1. BeSO4 (space group I-4): r2SCAN+rVV10 volume 11.3 Å³ per atom [experimental value: volume = 11.59 Å³/atom (diffraction)]
2. Ca3BN3 (space group P4/mmm): r²SCAN volume 14.6 Å³ per atom [experimental value: volume = 14.78 Å³/atom (diffraction)]
3. Bi2Ge2O7 (space group C2/m): HSE volume 14.9 Å³ per atom
4. BaSb2O(BO3)2 (space group P6_3/m): r2SCAN+rVV10 volume 13.7 Å³ per atom
5. ScNi2Ge (scandium nickel germanide) (space group P6_3/mmc): r²SCAN volume 14.1 Å³ per atom
6. intermetallic Mn6FeCo5 (space group Immm): r²SCAN volume 11.8 Å³ per atom
7. Ba2P7Cl (space group P21/m): HSE volume 25.9 Å³ per atom [experimental value: volume = 25.27 Å³/atom (diffraction)]
8. CrB-type VB: r²SCAN volume 9.0 Å³ per atom [experimental value: volume = 9.43 Å³/atom (diffraction)]
9. La2Pd3Si (lanthanum palladium silicide) (space group Pmm2): r²SCAN volume 22.3 Å³ per atom
10. Cs4BaI5 (cesium barium iodide) (space group I4/m): r²SCAN volume 54.9 Å³ per atom
11. SrGaP (strontium gallium phosphide) (space group Pnma): r²SCAN volume 24.3 Å³ per atom
12. Th2HfB6C3 (space group P6/mmm): r²SCAN volume 11.3 Å³ per atom